{"formula": "(101̄) Sn₂ZnSb₂ surface", "sg": "C2/m, No. 12", "xc": "r²SCAN+rVV10", "specific surface energy [J m⁻²]": 0.6}
{"formula": "Lu2VO5", "sg": "P21/m", "xc": "r²SCAN+U", "formation enthalpy [eV per atom]": -3.4}
{"formula": "SrFeAsO", "sg": "P21/m", "xc": "r²SCAN", "ρ_calc [g/cc]": 5.50, "energy relative to the most stable decomposition products [meV per atom]": -11, "cohesive energy Ec [eV per atom]": 4.60, "DOS at EF [per eV per atom]": 0.12}
{"formula": "Ag₂MgGePo₄", "sg": "I4̄, No. 82", "xc": "r²SCAN", "total magnetic moment per atom [μB/atom]": 0.0}
{"formula": "FeAl3C3", "sg": "R3m", "xc": "r²SCAN", "elastic shear modulus [GPa]": 84, "Young's modulus E [GPa]": 214}
{"formula": "V₂ZrO₆", "sg": "Pbcn, No. 60", "xc": "r²SCAN+U", "mean atomic volume [Å³ per atom]": 10}
{"formula": "ErYO₆Se", "sg": "P2₁/m, No. 11", "xc": "r²SCAN+rVV10", "ρ_calc [g/cc]": 6.23, "energy relative to the most stable decomposition products [meV per atom]": -3}
{"formula": "(100) sodium ferrite surface", "sg": "P2₁3, No. 198", "xc": "r²SCAN", "remark": "perhaps lowered by a distortion", "specific surface energy [J m⁻²]": 0.9}
{"formula": "VTiZrO₆", "sg": "C2, No. 5", "xc": "r²SCAN+U", "formation enthalpy [eV per atom]": -3.2}
{"formula": "Nb₄P₃N", "sg": "P6₃/mmc, No. 194", "xc": "r²SCAN+rVV10", "ρ_calc [g/cc]": 6.82, "energy relative to the most stable decomposition products [meV per atom]": 89, "cohesive energy Ec [eV per atom]": 6.42, "DOS at EF [per eV per atom]": 0.26}
{"formula": "Mg₂PbO₄", "sg": "Imma, No. 74", "xc": "HSE06", "calculated minimum direct band gap [eV]": 2.54}
{"formula": "NaSb2Si2O6N", "sg": "R32", "xc": "the RPA on formation and cohesion (on r²SCAN's orbitals)", "RPA formation energy [eV per atom]": -1.93, "RPA cohesive energy [eV per atom]": 4.84}
{"formula": "SnCu₂PS₄F", "sg": "P1̄, No. 2", "xc": "r²SCAN+rVV10", "ρ_calc [g/cc]": 3.97, "energy relative to the most stable decomposition products [meV per atom]": 117, "cohesive energy Ec [eV per atom]": 3.79}
{"formula": "wadsleyite (dimagnesium silicate)", "sg": "Imma, No. 74", "xc": "r²SCAN", "bulk modulus B0 [GPa]": 172, "measured": "bulk modulus 174 GPa (beta)"}
{"formula": "BiAuMg", "sg": "F4̄3m, No. 216", "xc": "r²SCAN+rVV10", "mean atomic volume [Å³ per atom]": 24}
{"formula": "Ti₃GaN₄", "sg": "P6̄m2, No. 187", "xc": "r²SCAN", "ρ_calc [g/cc]": 5.55, "energy relative to the most stable decomposition products [meV per atom]": 81, "cohesive energy Ec [eV per atom]": 6.04, "DOS at EF [per eV per atom]": 0.41}
{"formula": "MoSi2-type FeAl2", "sg": "I4/mmm", "case": "no spin", "xc": "r²SCAN", "elastic shear modulus [GPa]": 132, "Young's modulus E [GPa]": 312}
{"formula": "SnGaNO₄", "sg": "Pmn2₁, No. 31", "xc": "r²SCAN+rVV10", "mean atomic volume [Å³ per atom]": 13}
{"formula": "CoNiYO₄", "sg": "P2₁/m, No. 11", "xc": "r²SCAN+U", "mean atomic volume [Å³ per atom]": 11}
{"formula": "HgAg₅Ti", "sg": "Pmma, No. 51", "xc": "r²SCAN", "calculated VBM–CBM gap [eV]": 0.0}
{"formula": "Mo₄TaC", "sg": "I4/mmm, No. 139", "case": "compare: mixture", "xc": "BEEF-vdW against the same mixture relaxed again", "BEEF-vdW decomposition energy ΔEd (compound minus competing-phase mixture) [meV per atom]": -6}
{"formula": "MoIn₃O₆", "sg": "Ia3̄, No. 206", "xc": "r²SCAN", "mean atomic volume [Å³ per atom]": 13}
{"formula": "Ga₂FeS₅", "sg": "P2/c, No. 13", "xc": "r²SCAN+rVV10", "calculated minimum direct band gap [eV]": 0.35}
{"formula": "FeYSi", "sg": "Pnma, No. 62", "xc": "PBEsol", "remark": "the magnetic order is undecided", "site magnetic moment (max.) [μB]": 0.45, "μ_0M_s [T]": 0.00, "modulus of the electron spin polarization P(EF) [%]": 0.00, "magnetic energy difference ΔE = E_other − EFM (lowest-energy other order) [meV per magnetic atom]": -1}
{"formula": "BiGaO3", "sg": "Pnma", "case": "(010) surface", "xc": "r²SCAN", "remark": "may be polar", "specific surface energy [J m⁻²]": 1.1}
{"formula": "W₂Cr₂O₉", "sg": "R3̄c, No. 167", "xc": "r²SCAN", "elastic shear modulus [GPa]": 126, "Young's modulus E [GPa]": 314}
{"formula": "TiMn2", "sg": "Fd-3m", "case": "no spin", "xc": "r²SCAN", "elastic shear modulus [GPa]": 31.5, "Young's modulus E [GPa]": 90.4, "measured": "TiMn2 (P63/mmc): Young's modulus 217 GPa (micro-indentation at room temperature)"}
{"formula": "BiP₂O₆F", "sg": "P2₁/c, No. 14", "xc": "r²SCAN+rVV10", "total magnetic moment per atom [μB/atom]": 0.0}
{"formula": "Cs6Pb3SnTe", "sg": "P63mc", "xc": "r²SCAN+rVV10", "total magnetic moment per atom [μB/atom]": 0.0}
{"formula": "SrIn2WTe6", "sg": "P-1", "xc": "r²SCAN", "total magnetic moment per atom [μB/atom]": 0.0}
{"formula": "WNbAlMgN₄", "sg": "P3m1, No. 156", "xc": "r²SCAN", "formation enthalpy [eV per atom]": -1.2}
{"formula": "Au₂CaSrAs₂", "sg": "P6₃/mmc, No. 194", "xc": "r²SCAN", "bulk modulus B0 [GPa]": 65}